## triclinic Pb5Ti5O14 (space group P1, #1)
r2SCAN+U results
mean atomic volume: 14.0 Å^3/atom

## rhombohedral UHf3N4 (space group R-3m, #166)
DFT (r2SCAN) results
remark: the magnetic order is undecided
total magnetic moment per atom: 0.26 μB/atom

## tetragonal Cd3BeTe4 (space group I-42m, #121)
HSEsol results
computed direct band gap: 2.03 eV
bandgap calculated with spin–orbit coupling (SOC): 1.73 eV
ρ: 5.85 g/cm3
decomposition energy ΔEd (compound minus competing phases): 18 meV per atom

## rhombohedral Y4InSe3 (space group R-3m, #166)
DFT (r2SCAN) results
ρ: 5.80 g/cm3
decomposition energy ΔEd (compound minus competing phases): 33 meV per atom
cohesive energy Ec: 4.96 eV atom⁻¹
total DOS at the Fermi energy: 0.45 per eV per atom

## B20 RuGe (space group P213, #198), element: Ge
r2SCAN, harmonic results
lowest zone-center optical phonon frequency from r2SCAN (imaginary modes shown as negative): 120 1/cm
highest optical phonon frequency at the Gamma point calculated with r2SCAN without LO/TO splitting: 298 1/cm
r2SCAN minimum phonon frequency ω_min over cell-doubling modes (< 0 if imaginary): 96 1/cm
largest-magnitude imaginary frequency in the r2SCAN phonon spectrum (shown as negative, 0 if none): 0 1/cm
maximum phonon frequency (r2SCAN): 314 1/cm
mean phonon wavenumber at the r²SCAN level: 193 1/cm

## (010)-oriented orthorhombic Sc5SbSe4 surface (space group Immm, #71)
DFT (r2SCAN) results
E_surf: 0.51 J m-2

## Ti3SnO8 (space group P2)
DFT (r2SCAN) results
mean atomic volume: 10.7 Å^3/atom

## fcc ruthenium
DFT (r2SCAN) results
mean atomic volume: 13.6 Å^3/atom
experimental value: Ru (P63/mmc): volume 13.55 Å³/atom (diffraction)

## orthorhombic Y7Pt2Se2 (space group Imm2, #44)
r2SCAN+rVV10 results
ρ: 6.99 g/cm3
decomposition energy ΔEd (compound minus competing phases): 13 meV per atom
cohesive energy Ec: 5.64 eV atom⁻¹
total DOS at the Fermi energy: 0.71 per eV per atom

## cubic Mn12Os17 (space group I-43m, #217)
DFT (r2SCAN) results
total magnetic moment per atom: 0.00 μB/atom

## orthorhombic nickel tellurite (space group Pnma, #62)
r2SCAN+U results
mean atomic volume: 11.7 Å^3/atom

## SrNiSi3 (space group I4mm)
DFT (PBEsol) results
modulus of rigidity (G): 63 GPa
tensile modulus: 156 GPa

## Mn4FeAl5 (space group C2/m), j: 0.6, double counting: fixed, bands: r2scan, kelvin: 600, wavelength: 5000
r2SCAN+DMFT at 600 K with J = 0.6 eV and a fixed double counting, paramagnetic, from the conductivity under 0.5 eV results
DMFT plasma frequency from the optical conductivity below 0.5 eV: 4.31 eV

## rhombohedral ordered Sr0.25Ca0.75O (space group R-3m, #166)
DFT (r2SCAN) results
modulus of rigidity (G): 74 GPa
tensile modulus: 182 GPa

## Ti4AsN3 (space group P63/mmc)
DFT (r2SCAN) results
mean atomic volume: 11.1 Å^3/atom

## orthorhombic CsNdNb2O7 (space group Pmc21, #26)
HSEsol results
remark: 4f levels left out
computed Eg: 4.07 eV
experimental value: CsNdNb2O7 (phase not stated): band gap 3.64 eV (powder)

## tetragonal MgNi2O4 (space group I41/amd, #141)
Boltzmann equation in r2SCAN+U results
κC/(κP + κC) at T = 300 K (r2SCAN+U phonon BTE): 2.30 %
r2SCAN+U average phonon linewidth-to-frequency ratio at 300 K: 0.9 %

## NaGaTeSe (space group I212121)
r2SCAN+rVV10 results
ρ: 4.30 g/cm3
decomposition energy ΔEd (compound minus competing phases): 22 meV per atom
cohesive energy Ec: 3.18 eV atom⁻¹

## cubic Ho3SnN (space group Pm-3m, #221)
DFT (PBEsol) results
ρ: 10.02 g/cm3
decomposition energy ΔEd (compound minus competing phases): 0 meV per atom
total DOS at the Fermi energy: 0.53 per eV per atom

## rhombohedral CaIn10O16 (space group R3m, #160)
DFT (r2SCAN) results
total magnetic moment per atom: 0.00 μB/atom

## Cd2OS (space group I-42d)
DFT (r2SCAN) results
mean atomic volume: 20.3 Å^3/atom

## tetragonal ordered Ba0.25Ca0.75TiO3 (space group I4mm, #107)
r2SCANh, of the electrons alone, at long wavelengths results
double refraction: 0.109
refraction index: 2.138

## monoclinic Ge3Se4 (space group C2/m, #12)
DFT (r2SCAN) results
B0: 51 GPa

## monoclinic Sr3Ga3N5 (space group C2/c, #15)
hybrid DFT (HSE06) results
computed direct band gap: 2.45 eV